Simulation summary

When Fe2MnGe (alloy, P63/mmc) is measured, the saturation moment per atom is 1.375 μB (saturation magnetization). We ran DFT-r2SCAN on Fe2MnGe (P21/m) and found that its total magnetic moment per atom is 2.14 μB/atom.

When Sc9Ti2Ta2C11 (P-1) is calculated with DFT-r2SCAN (remark: the magnetic order is undecided), the total magnetic moment per atom is 0.04 μB/atom.

When Ta10Se5S14 (R3) is calculated with r²SCAN+rVV10 (remark: the magnetic order is undecided), the total magnetic moment per atom is 0.00 μB/atom.

We ran r²SCAN+D4 on CuHf4Ge4Se12 (R3m) and found that its total magnetic moment per atom is 0.00 μB/atom.

When BiMgZnVO6 (P21/m) is calculated with DFT-r2SCAN, the total magnetic moment per atom is 0.00 μB/atom.

When Tc5Si3 (I4/mcm) is calculated with DFT-r2SCAN, the total magnetic moment per atom is 0.00 μB/atom.

We ran r²SCAN+rVV10 on CsK2Ba6Pt5Zn4GaC12 (P-6m2) and found that its total magnetic moment per atom is 0.00 μB/atom.

We ran r²SCAN+rVV10 on VGaGe (Fdd2) and found that its total magnetic moment per atom is 0.00 μB/atom.

We ran DFT-r2SCAN on Ni5CuP4 (I-4m2) and found that its total magnetic moment per atom is 0.00 μB/atom.

When ScZr2Co4Ge2Si2 (Immm) is calculated with DFT-r2SCAN, the total magnetic moment per atom is 0.00 μB/atom.

When Ti2B16ON16(BO3)2 (P-3) is calculated with DFT-r2SCAN, the total magnetic moment per atom is 0.00 μB/atom.

We ran DFT-r2SCAN on Ba2C3 (Pnnm) and found that its total magnetic moment per atom is 0.00 μB/atom.